{"formula": "alpha-quartz SiO2", "case": "(0001) biaxial strain, ε = -1%", "experiment": "unstrained SiO2 (P3221): highest zone-centre phonon = 1157 cm⁻¹ (1.5 K, infrared reflectivity fit)", "xc": "BKS (force field)", "remark": "without LO-TO splitting", "highest optical phonon frequency at Γ [cm⁻¹]": 1229}
{"formula": "TiSn4S8Se2", "sg": "#156", "xc": "PET-MAD-S 1.6+D3(BJ) (machine-learned potential)", "remark": "without LO-TO splitting", "highest optical phonon frequency at Γ [cm⁻¹]": 368}
{"formula": "rhombohedral graphite (C)", "case": "(0001) biaxial strain, ε = +1.5%", "experiment": "unstrained C (diamond, Fd-3m): highest zone-centre phonon = 1332 cm⁻¹ (single crystal, Raman)", "xc": "LDA", "remark": "without LO-TO splitting", "highest optical phonon frequency at Γ [cm⁻¹]": 1510}
{"formula": "AuCd", "sg": "#221", "case": "with the lattice vectors of AuZn", "xc": "PBEsol", "remark": "without LO-TO splitting", "highest optical phonon frequency at Γ [cm⁻¹]": 195}
{"formula": "MgSn3O4", "sg": "#8", "case": "-1.2% uniaxial deformation along [001]", "xc": "PBE+D3(BJ)", "remark": "without LO-TO splitting", "highest optical phonon frequency at Γ [cm⁻¹]": 566}
{"formula": "GeSe", "case": "atomically thin sheet, in-plane εxx = εyy = +0.75%", "xc": "PBE", "remark": "without LO-TO splitting", "highest optical phonon frequency at Γ [cm⁻¹]": 235}
{"formula": "CoCuAl2", "sg": "P4/mmm", "xc": "SevenNet-0 (machine-learned potential)", "remark": "without LO-TO splitting", "highest optical phonon frequency at Γ [cm⁻¹]": 311}
{"formula": "ordered Ga0.5Al0.5N", "sg": "#156", "case": "(0001) biaxial strain, ε = +1%", "xc": "PBE", "remark": "without LO-TO splitting", "highest optical phonon frequency at Γ [cm⁻¹]": 743}